[r2SCAN meta-GGA] VBO3 (vanadium borate) in R-3 (remark: not the ground state): volume = 9.0 Å³ per atom; vs measured: VBO3 (R-3c): volume 8.64 Å³/atom (diffraction)
[r2SCAN meta-GGA] MnP-type ruthenium monophosphide, pressure: 12 GPa: density of states within about 0.2 eV of the Fermi level = 0.483 states/eV per atom
[GGA-PBEsol] VPtS4 in P-3m1: largest spin moment on one atom = 1.350 μB
[MGGAC] Co3PdNi4 in C2/m, under biaxial strain of +2% in the (100) plane (remark: doubtful: the run may have ended in a false, metastable or unconverged electronic or spin state): density of states within about 0.2 eV of the Fermi level = 1.004 states/eV per atom, spin polarisation near the Fermi level = -73.20 %, largest spin moment on one atom = 2.083 μB
[GGA-PBEsol] Ti2NbMn3 in P4/mmm, uniaxial [001] strain of -1.5%: volume = 13.0 Å³ per atom
[r2SCAN meta-GGA] MnSe (manganese selenide) in P63/mmc (remark: not the ground state; doubtful: it relaxed to a cell whose proportions differ from the given one's by over 8%): volume = 20.7 Å³ per atom; vs measured: MnSe (P63mc): volume 24.70 Å³/atom (diffraction)
[GGA-PBEsol] GaAlNSb in Pmc21: volume = 18.2 Å³ per atom
[vdW-DF-C09] TiAg2Pt in P4/mmm: calculated band gap = 0.00 eV